DFT results

At the HSE level, tetragonal Nb3Au2 (space group I4/mmm) (+1.5% uniaxial strain along [100]) shows a volume of 17.6 Å³/atom. When unstrained Nb3Au2 (I4/mmm) is measured, the volume is 17.34 Å³/atom (diffraction).

According to HSEsol, trigonal HfZr3Se6Te2 (space group P3m1) has a density of states within about 0.4 eV of the Fermi level of 0.137 states/eV per atom.

According to GGA-PBEsol, monoclinic Mg2ZnCd2S2Te3 (space group Cm) has an energy of formation of -0.67 eV/atom.

At the GGA-PBEsol level, monoclinic Na2LiSe3 (space group Cm) shows a bulk modulus of 19 GPa.

According to r²SCAN, hexagonal CsAgSe (space group P6_3/mmc) has a mean electron mass of 0.11 m_e.

According to GFN1-xTB (tight binding), trigonal In2GaAlP4 (space group P3m1) (at 2 GPa) has a volume of 23.4 Å³/atom.

According to WC, Ca2Zn2SiGe (space group P-6m2) has a density of states within about 0.2 eV of the Fermi level of 0.231 states/eV per atom.

At the HSE level, tetragonal Au2HgGeTe4 (space group I-42m) shows a computed band gap of 0.00 eV.

According to r²SCAN, Nb2Mo2CN2 (space group Imm2) has a density of states within about 0.2 eV of the Fermi level of 0.424 states/eV per atom.

At the GGA-PBEsol level, InAlGa3PAs4 (space group Cm) shows a hole mass (harmonic mean over directions) of 0.112 m_e, a highest zone-centre vibration of the computed cell of 406.3 cm⁻¹ and an energy of mixing from InAl4PAs4 and InGa4PAs4 in the Cm structure of -1.985 meV/atom.

At the GGA-PBEsol level, trigonal Cd3Zn5S5Se3 (space group P3m1) (remark: without LO-TO splitting) shows a top optical phonon of 332 cm-1.

At the r2SCAN+D3(BJ) level, monoclinic InGaSb2Se2 (space group Pm) shows a highest zone-centre vibration of the computed cell of 248.7 cm⁻¹ and an energy of mixing from InSbSe and GaSbSe in the Pm structure of 8.665 meV/atom.

According to HSE, anti-Ruddlesden–Popper Ca4As2O (space group I4/mmm) (on the lattice of Ca4P2O) has a computed band gap of 1.85 eV.

At the r²SCAN level, tetragonal Ba2TiTaO6 (space group P4/mmm) shows a computed band gap of 0.00 eV.

According to r²SCAN, orthorhombic IrCu2Al3 (space group Cmmm) has a lattice constant a of 4.204 Å, a lattice constant b of 12.57 Å, a lattice constant c of 2.973 Å, a density of 8.462 g/cm³ and a mean distance to the nearest neighbour of 2.556 Å.

According to r²SCAN, KPd2P2 (space group I4/mmm) has a density of states within about 0.2 eV of the Fermi level of 0.433 states/eV per atom, a Drude plasma energy (mean over directions) of 5.075 eV, a Drude plasma energy (in the basal plane) of 6.158 eV, a Drude plasma energy (along c) of 1.197 eV, a resistivity times mean free path, ρλ (mean over directions) of 13.58 10⁻¹⁶ Ω m² and a resistivity times mean free path, ρλ (in the basal plane) of 9.236 10⁻¹⁶ Ω m².

According to optB88-vdW, trigonal NiCu3Ag2 (space group P-3m1) (+2% uniaxial strain along [0001]) has a volume of 14.0 Å³/atom.

At the DFT-LDA level, tetragonal CuGaSe2 (CGSe) (space group P4_2/m) shows an energy of formation of -0.25 eV/atom. As measured, CuGaSe2 (I-42d) has a formation enthalpy of -316.6 kJ/mol.

According to SCAN, tetragonal Fe4HfSi3 (space group P4/mmm) (remark: doubtful: the gap is so narrow that the bands may be crossed or inverted) has a computed smallest direct gap of 0.100 eV.

At the optB88-vdW level, In3Au6BiSb2 (space group P1) (remark: doubtful: it includes the strain energy of another functional's geometry) shows an energy of mixing from InAu2Sb and InAu2Bi in the Pm structure of 2.724 meV/atom.

At the r2SCAN+rVV10 level, rhombohedral VTe2 (vanadium(IV) telluride) (space group R3m) (on the lattice of TaTe2) shows a net moment of 0.34 μB/atom.

At the HSE level, zinc blende magnesium selenide (-1.2% biaxial strain in the (001) plane) shows a computed band gap of 3.65 eV. Experiment gives unstrained MgSe (zinc blende, F-43m) a band gap of 4.05 eV (300 K).

At the DFT-LDA level, Ge (space group Cmcm) shows a computed band gap of 0.00 eV.

At the PBEsol+D3(BJ) level, AgCu2I4 (space group P-42m) (-2.4% biaxial strain in the (001) plane) shows a computed band gap of 0.00 eV.